{"formula": "BiSbTe3", "sg": "P2/m", "case": "sheet, 2-layer slab", "xc": "r²SCAN+D3(BJ)", "mean nearest-neighbour distance [Å]": 3.042, "height difference Δz between the highest and lowest atoms [Å]": 17.93, "avg. interlayer spacing [Å]": 10.44}
{"formula": "TaNbCP", "sg": "P-6m2", "case": "(11-20) surface, t_film = 4.0 Å", "xc": "PBE", "remark": "doubtful: the cells may differ in a second way, such as a distortion that only some of them made, so their differences needn't come from the stated change", "D(E) averaged from about 0.2 eV below to about 0.2 eV above E_F [states/eV per atom]": 0.619}
{"formula": "nickel (Ni)", "case": "(111) surface, t_film = 6.0 Å", "xc": "WC", "D(E) averaged from about 0.2 eV below to about 0.2 eV above E_F [states/eV per atom]": 1.816, "spin polarization near the Fermi level [%]": -82.45, "maximum spin magnetic moment on a single atom [μ_B]": 0.767}
{"formula": "cadmium metastannate (CdSnO3)", "sg": "C2/m", "case": "(100) surface, t_film = 17.4 Å", "xc": "HSE06@PBE", "calculated band-gap energy [eV]": 2.07, "observed": "bulk CdSnO3 (perovskite): band gap 3.0 eV"}
{"formula": "AsI3", "sg": "P-31m", "xc": "PBE+D3(BJ)", "unit cell dimension a [Å]": 7.067, "c [Å]": 6.794, "ρ_calc [g/cm3]": 5.150, "mean nearest-neighbour distance [Å]": 2.869, "avg. interlayer spacing [Å]": 6.794, "observed": "AsI3 (hexagonal, R-3): density 4.73 g/cm³ (298 K)"}
{"formula": "hafnium tungsten nitride HfWN2", "sg": "P-6", "xc": "PET-OMat-S (machine-learned potential)", "volume per atom [A^3/atom]": 11.8}
{"formula": "CsGeI3", "sg": "R3m", "case": "S substituting for I, 4.76% S", "xc": "PBEsol", "calculated widest band gap in the vicinity of the Fermi level [eV]": 0.359, "calculated HOMO-LUMO gap [eV]": 0.000, "observed": "undoped CsGeI3 (R3m): band gap 1.51 eV (20 K, band-edge photoluminescence peak)"}
{"formula": "MnCoAl2", "sg": "P4/mmm", "xc": "PBEsol", "D(E) averaged from about 0.2 eV below to about 0.2 eV above E_F [states/eV per atom]": 0.470, "mean magnitude of the group velocity on the Fermi surface [10⁵ m/s]": 3.617, "spin polarization near the Fermi level [%]": -2.74, "maximum spin magnetic moment on a single atom [μ_B]": 2.070}
{"formula": "indium gallium nitride InGaN2", "sg": "P3m1", "case": "neutral N vacancy (V(N)) (site 2 of 6), 36-atom cell, μ_i = μ_i(pure element)", "xc": "MACE-MPA-0 (machine-learned potential)", "ΔE_f [eV]": 1.20}
{"formula": "cadmium chloride (CdCl2)", "sg": "R-3m", "case": "sheet, 2-layer slab", "xc": "r²SCAN+D3(BJ)", "electron affinity [eV]": 4.00}
{"formula": "HgZn5S4Se2", "sg": "Cm", "xc": "HSE06+D3(BJ)-ATM", "calculated band-gap energy [eV]": 1.92}
{"formula": "LaNi2P2", "sg": "I4/mmm", "case": "(100) surface, 8.0 Å film", "xc": "LDA", "E_vac − E_F [eV]": 4.07}